formula	symmetry	system	lab value	functional	remark	result
rhombohedral TiV	No. 166	-	-	MEAM (force field)	-	VRH shear modulus G 25.04 GPa; VRH Young's modulus 69.78 GPa; relative energy E$_{rel}$ (reference: P$\bar{6}$m2 structure) 37.47 meV/atom; VRH Poisson's ratio 0.394; polycrystalline P-wave velocity 5.337 km/s; aggregate shear-wave velocity V$_S$ 2.236 km/s
orthorhombic AlBNAs	No. 25	-	-	DFT (PBEsol)	-	formation energy from the elements -0.3 eV/atom
tetragonal ordered Sn$_{0.25}$Si$_{0.75}$	No. 115	+0.75% uniaxial strain along [110]	-	PET-OMat-S (machine-learned potential)	without LO-TO splitting	ω$_{max}$(Γ) 444 cm⁻¹
Ga3PAs2	P3m1	-	-	DFT (PBEsol)	-	VRH shear modulus G 46.51 GPa; VRH Young's modulus 115.5 GPa; elastic stiffness coefficient c$_{11}$ 144.5 GPa; elastic stiffness coefficient c$_{12}$ 44.25 GPa; elastic stiffness coefficient c$_{13}$ 34.73 GPa
trigonal ScYAl$_2$O$_6$	No. 164	-	-	DFT (PBE)	-	ρ 4.170 g/cm3; mean NN distance 1.937 angstrom; a 3.359 angstrom; lattice parameter c 11.57 angstrom; average distance from the Sc site to its 6 nearest neighbors 2.167 angstrom
eta carbide (Fe$_2$C)	-	spins alternating (001) planes	-	DFT (PBEsol)	-	V/N 9 A^3/atom
monoclinic B$_2$NP	No. 8	-	-	PBE+D3(BJ)	-	minimum first-shell distance around N 1.510 angstrom; longest N–X distance (X = first-shell neighbor) 1.540 angstrom
rhombohedral Sc$_2$In$_2$YN$_5$	No. 160	-	-	rSCAN	-	average electron effective mass 0.41 m_e
AlIn3PAs3	Amm2	-	-	vdW-DF-cx	-	theoretical E$_g$^dir 0.229 eV
ZrTa2Mo3C6	P2/m	+2.4% biaxial strain in the (001) plane	-	DFT (PBEsol)	-	a 5.552 angstrom; unit cell dimension b 3.196 angstrom; lattice parameter c 7.533 angstrom; ρ 10.10 g/cm3; mean NN distance 2.194 angstrom; minimum first-shell distance around C 2.174 angstrom
WMoS4	P-6m2	+2% biaxial strain in the (0001) plane, other dimensions held	-	GFN1-xTB (tight binding)	doubtful: it relaxed to a cell whose proportions differ from the given one's by over 8%	total energy per atom referenced to zero strain 9.099 meV/atom; average in-plane normal stress (+ tensile, − compressive) 4.043 GPa
Ta$_3$MoSe$_8$	-	isolated sheet	-	r2SCAN meta-GGA	-	density of states N(E) averaged over approximately E$_F$ ± 0.2 eV 0.216 states/eV per atom
LaYAl2O6	Imm2	+5.4% shear strain between [001] and [100]	-	DFT (PBEsol)	-	average electron effective mass 0.86 m_e
ZrSeTe	-	isolated sheet	-	r2SCAN meta-GGA	-	WF 4.9 eV
monoclinic Hg$_2$ZnTe$_3$	No. 5	+2% biaxial strain in the (001) plane	-	Stillinger-Weber (force field)	doubtful: it relaxed to a cell whose proportions differ from the given one's by over 8%	V/N 30 A^3/atom
α-Sn	-	-	volume 34.19 Å³/atom (diffraction)	DFT (PBE)	-	V/N 37 A^3/atom
monoclinic Al$_6$Se$_7$	No. 11	-	-	PET-OMat-S (machine-learned potential)	-	formation energy from the elements -0.6 eV/atom
cubic Sr$_3$VO$_4$	No. 221	-	-	DFT (PBEsol)	-	ρ 5.215 g/cm3; mean NN distance 2.468 angstrom; a 4.936 angstrom; average distance from the Sr site to its 6 nearest neighbors 2.468 angstrom
rhombohedral TeSO$_6$	No. 148	-	-	DFT (PBEsol)	-	V/N 10 A^3/atom
monoclinic Ta$_3$WC$_2$N$_2$	No. 8	+2.4% biaxial strain in the (100) plane, other dimensions held	-	TPSS	-	density of states N(E) averaged over approximately E$_F$ ± 0.2 eV 0.417 states/eV per atom
L12 TiPt3	Pm-3m	+1% biaxial strain in the (110) plane, other dimensions held	-	DFT (PBEsol)	-	Fermi-surface average of v$_F$ 2.707 10⁵ m/s; average in-plane normal stress (+ tensile, − compressive) 5.904 GPa
high quartz (SiO$_2$)	-	-	SiO2 (amorphous): electron mass 0.5 m_e (film, tunnelling effective mass, thermally grown thin oxide, Fowler-Nordheim tunnelling)	r2SCAN meta-GGA	-	average electron effective mass 0.52 m_e
tetragonal Fe$_6$PtNi	No. 123	-1% uniaxial strain along [100]	-	DFT (PBEsol)	-	net spin moment 2.1 μB/atom
tetragonal ordered Ge$_{0.9}$Si$_{0.1}$	No. 119	+1.5% shear strain between [100] and [001]	-	r2SCANh	doubtful: the step to a band edge, which was taken from another method's bands, may not hold here	theoretical E$_g$^dir 0.968 eV
monoclinic Sc$_4$O$_3$S$_3$	No. 10	-	-	DFT (PBEsol)	-	theoretical energy gap 0.0 eV
tetragonal PdCoPt$_3$Ni$_3$	No. 115	-	-	revPBE	-	density of states N(E) averaged over approximately E$_F$ ± 0.2 eV 1.217 states/eV per atom; near-E$_F$ spin polarization -63.24 %; maximum spin magnetic moment on a single atom 2.039 Bohr magnetons
orthorhombic MnCoNi$_2$	No. 47	+1% biaxial strain in the (010) plane	-	DFT (PBEsol)	-	net spin moment 0.0 μB/atom
CaCd2PSb	P3m1	-	-	MACE-MPA-0 (machine-learned potential)	-	formation energy from the elements -0.5 eV/atom
orthorhombic AuIn	No. 65	-	-	DFT (PBE)	-	ρ 11.94 g/cm3; mean NN distance 2.868 angstrom; a 4.730 angstrom; unit cell dimension b 5.651 angstrom; lattice parameter c 3.245 angstrom; smallest separation between any gold atom and another atom 2.868 angstrom
Si3Sb4	P63	-	-	SevenNet-0 (machine-learned potential)	-	formation energy from the elements 0.3 eV/atom
cubic AgI	No. 216	-	band gap 2.8 eV (zincblende)	GW (G0W0@PBE)	-	theoretical E$_g$^dir 2.362 eV
rhombohedral ordered Mg$_{0.75}$Zn$_{0.25}$O	No. 166	-	-	DFT (PBEsol)	-	minimum optical phonon frequency ω$_{min}$ at the Γ point (imaginary modes negative) 126.2 cm⁻¹; mean high-frequency relative permittivity 3.574; n$_{avg}$ (long-wavelength limit, mean over directions) 1.891; birefringence (n$_e$ − n$_o$) -0.018